Computed values

PBEsol predicts that Rb2Sb2TeSe3 [P1] has a volume per atom of 37.4 Å3/atom.

PBEsol predicts that Al4SiO8 [C2/m] (-3.6% biaxial strain in the (001) plane, other dimensions held) has a calculated Eg of 5.31 eV. Experimentally, unstrained Al4SiO8 (mullite, Pbam) has a band gap of 7.7 eV (single crystal, 2:1-mullite).

HSE06 predicts that CoAl5 [P4/mmm] (on the lattice of AgAl5) has an electronic density of states near the Fermi level (within about 0.2 eV) of 0.319 states/eV per atom.

EAM (force field) gives orthorhombic intermetallic TaCo6Ag5 [Cmmm, No. 65] (remark: doubtful: it relaxed to a cell whose proportions differ from the given one's by over 8%; without LO-TO splitting) a highest phonon wavenumber at q = 0 (without LO–TO splitting) of 242 cm⁻¹.

HSE06 gives Au5Sn [R32] (-3% biaxial strain in the (0001) plane) a mean in-plane stress (negative in compression) of -7.147 GPa.

r2SCAN gives tetragonal intermetallic MoNi4 [I4/m, No. 87] (-1.5% [110] uniaxial strain) a lattice parameter c of 3.551 angstrom, a D_calc of 9.723 g/cm^3, a mean nearest-neighbour (NN) spacing of 2.497 angstrom, a shortest bond length from Mo to its first coordination sphere of 2.510 angstrom, a maximum first-shell bond length around molybdenum of 2.536 angstrom and an average lateral strain of 0.546 %. As measured, unstrained MoNi4 (I4/m) has a = 5.72, c = 3.564 Å.

PBEsol gives rhombohedral Ge7Si2C [R3m, No. 160] (at 12 GPa) an electronic density of states near the Fermi level (within about 0.2 eV) of 0.118 states/eV per atom.

HSE06 gives triclinic MnTiF6 (manganese(II) hexafluorotitanate) [P-1, No. 2] ((010) plane strained biaxially by -1%) a net spin moment of 0.00 μ_B/atom.

HSE06+D3(BJ) predicts that triclinic C26H12S8 [P-1, No. 2] (remark: doubtful: it includes the strain energy of another functional's geometry) has an E_form of 0.11 eV per atom.

PET-OMat-S (machine-learned potential) gives monoclinic ordered Sn0.5Si2.5N4 [Pm, No. 6] (+6.75% shear, axes [010] and [001]) a total energy per atom referenced to zero strain of 14.42 meV/atom and a τ of 5.856 GPa.

PBEsol predicts that AuAgO2 [R-3m] has an electronic density of states near the Fermi level (within about 0.2 eV) of 0.446 states/eV per atom and a Fermi-surface average of vF of 3.253 10⁵ m/s.

HSE06 predicts that orthorhombic Rb2SiSb2 [Ibam, No. 72] has an a of 7.673 angstrom, a lattice constant b of 14.68 angstrom, a lattice parameter c of 7.033 angstrom, a D_calc of 3.711 g/cm^3, a mean nearest-neighbour (NN) spacing of 3.046 angstrom and a shortest bond length from Si to its first coordination sphere of 2.604 angstrom.

rVV10 gives orthorhombic C2H6Br5SeTa [Cmc21, No. 36] a hole effective mass (harmonic mean over directions) of 2.045 m0.

Stillinger-Weber (force field) gives CdHg3Zn3Se7 [R3m] a lowest zone-center optical phonon frequency (negative if imaginary) of 20.73 cm⁻¹.

PBEsol predicts that trigonal ZnPbSeTe [P3m1, No. 156] has an E_form of -0.30 eV per atom.

v2-sregTM predicts that tetragonal intermetallic Fe2Ru9Cu [P4/mmm, No. 123] ((001) plane strained biaxially by +0.75%) has a net spin moment of 0.11 μ_B/atom.

PBEsol gives Ir4Ni5Pt [Amm2] an electronic density of states near the Fermi level (within about 0.2 eV) of 1.496 states/eV per atom, a spin polarisation near the Fermi level of -1.83 % and a maximum local spin moment of 0.162 Bohr magnetons.

PBEsol predicts that tetragonal intermetallic Sc5Co4Cu [P4/mmm, No. 123] has an electronic density of states near the Fermi level (within about 0.2 eV) of 0.518 states/eV per atom.

r²SCAN-L gives monoclinic Ba2SiO4 (barium orthosilicate) [P21/m, No. 11] ((100) plane strained biaxially by -1.2%) a calculated Eg of 4.73 eV.

G0W0+BSE gives tetragonal Li2BaSiO4 (lithium barium orthosilicate) [I-42m, No. 121] ((100) plane strained biaxially by -2%) a median optical transition energy E_med of 10.82 eV.

optPBE-vdW predicts that trigonal KSc2Cl6 (potassium scandium chloride) [P-31m, No. 162] (remark: doubtful: it includes the strain energy of another functional's geometry) has an E_form of -2.27 eV per atom.

PBEsol gives cubic intermetallic TaCo4Au [F-43m, No. 216] (non-spin-polarized) an a of 6.609 angstrom, a D_calc of 14.12 g/cm^3 and a mean nearest-neighbour (NN) spacing of 2.467 angstrom.

HSE06+D3(BJ) gives In3Se4 [R-3m] a calculated Eg of 0.00 eV. As measured, In3Se4 (phase not stated) has an optical gap of 0.55 eV (approximate, self-doped n-type).

HSE06 predicts that RuAgF6 [R-3] (+2.4% uniaxial strain along [0001]) (remark: doubtful) has a hole effective mass (harmonic mean over directions) of 2.090 m0.